Simulation summary

Mn₃Fe [Pm3̄m] by GGA-PBEsol -> volume 10.2 Å³ per atom
Ca3PtO4 [I4/mmm] by HSE -> lowest optical phonon at the zone centre (negative if imaginary) -179.1 cm⁻¹
Al₄PN₃ [Pm3̄m] by TM -> volume 10.3 Å³ per atom
B₂AsSb [R3m], lattice parameters set to B₂PSb values by GGA-PBEsol -> lowest optical phonon at the zone centre (negative if imaginary) 79.05 cm⁻¹
C₂CdN₂S₂ [P2₁/c] by HSE06+D3(BJ) -> computed band gap 4.18 eV
Zn₇Se₄S₂Te [Cm] by PET-OMAD-S (machine-learned potential) -> shear modulus (Hill average) 28.67 GPa, Young's modulus (Hill average) 74.67 GPa, highest zone-centre vibration of the computed cell 318.9 cm⁻¹, energy of mixing from Zn7Se6Te and Zn7S6Te in the Imm2 structure 2.716 meV/atom, Poisson's ratio (Hill average) 0.302, longitudinal speed of sound in a polycrystal 4.422 km/s
MoCu₂Au₂ [P3̄m1], lattice parameters set to MoPd₂Au₂ values by rev-vdW-DF2 -> computed band gap 0.00 eV
Fe₂Co₃ [I4/mmm] by GGA-PBEsol -> density of states within about 0.2 eV of the Fermi level 0.737 states/eV per atom, spin polarisation near the Fermi level -62.36 %, largest spin moment on one atom 2.635 μB
IrInS [Pmn21] by r²SCAN (remark: doubtful) -> mean electron mass 1.83 electron masses
Cu₂GaGe₃ [P4̄m2] by WC -> computed band gap 0.00 eV
Li₅CuO₂Te [P4/mmm] by r²SCAN (remark: doubtful) -> hole mass (harmonic mean over directions) 0.458 m_e
Ca₃GaO [Pm3̄m], -0.8% isotropic strain within the (001) plane by GGA-PBEsol (remark: doubtful: the k-mesh, or the interpolation on it, may be too coarse) -> energy relative to the unstrained cell 0.936 meV/atom, mean in-plane stress, positive in tension -0.770 GPa
CaLaAuIn [F4̄3m] by r²SCAN -> resistivity at 300 K 53.1 μΩ cm
ordered Mg₀.₂₅Cd₀.₇₅Se₀.₅Te₀.₅ [Amm2] by GGA-PBEsol -> bulk modulus 45 GPa
YAu₂Al [Fm3̄m] by HSE -> density of states within about 0.2 eV of the Fermi level 0.339 states/eV per atom
MgZrIrIn [F4̄3m], -1.5% strain applied along the [110] axis by HSE -> computed smallest direct gap 1.830 eV
ordered Ga₀.₅Al₀.₅Te₀.₅S₀.₅ [P3m1], -1.6% isotropic strain within the (0001) plane by r²SCAN+D3(BJ) -> lattice constant a 3.774 Å, lattice constant c 8.235 Å, density 4.191 g/cm³, mean distance to the nearest neighbour 2.444 Å, shortest distance from S to its first shell of neighbours 2.364 Å, longest distance from S to its first shell of neighbours 2.364 Å
Sc2SnS4 [R-3m], on the lattice of Sc2GeS4 by M08-SO (remark: doubtful: the k-points may have missed a band edge, or a crossing of bands) -> computed band gap 2.13 eV
TlAlPAs [Cm] by HSE -> density 5.636 g/cm³, mean distance to the nearest neighbour 2.450 Å, lattice constant a 13.68 Å, lattice constant b 4.127 Å, lattice constant c 7.147 Å, β of the conventional cell 99.91 °
La2Sn2S3OCl2 [Pm], on the lattice of La2Pb2S3OCl2 by r²SCAN -> computed smallest direct gap 1.956 eV
Ti₅Cu₃ [Im3̄m] by HSE -> density of states within about 0.2 eV of the Fermi level 1.275 states/eV per atom
RbAuS [Cmcm] by GGA-PBEsol -> energy of formation -0.74 eV per atom
Sc3Ir2Ag [Cmmm] by r²SCAN -> resistivity at 300 K 11.3 μΩ cm
LaCuSn₃ [I4mm] by rMS-RPBEl -> energy of formation -0.41 eV per atom
lithium thioindate [I4/mcm] by HSE -> computed smallest direct gap 2.954 eV, hole mass (harmonic mean over directions) 0.694 m_e [measured: LiInS2 (orthorhombic wurtzite-type (beta-NaFeO2 type), Pna21): band gap = 3.57 eV (single crystal, 300 K, optical absorption edge)]
In₃GaN₂SbP [Cm] by PET-OMAD-S (machine-learned potential) -> volume 20.6 Å³ per atom
Sc₂HfAlN [P4/mmm] by HSE -> density of states within about 0.2 eV of the Fermi level 0.415 states/eV per atom
Al₃B₂As₅ [R3m] by PET-MAD-S 1.6 (machine-learned potential) -> mean lattice thermal conductivity at 300 K 50.38 W/(m K), lattice thermal conductivity across the c axis at 300 K 56.64 W/(m K), mean lattice thermal conductivity at 300 K with a single isotope of each element 50.77 W/(m K)
LiAg₂AlF₆ [Fm3̄m] by PET-MAD-S 1.6 (machine-learned potential) -> energy of formation -2.71 eV per atom
La₂Rh₃Ge [R3̄m], (0001) biaxial strain, ε∥ = -4.5%, ε⊥ = 0 by LAK -> density of states within about 0.2 eV of the Fermi level 0.454 states/eV per atom
BaPt2Cu3 [P6/mmm] by DFT-LDA -> energy of formation -0.26 eV per atom
Co₃Ge [Pm3̄m] by PET-OMat-S (machine-learned potential) (remark: without LO-TO splitting) -> top optical phonon 262 cm⁻¹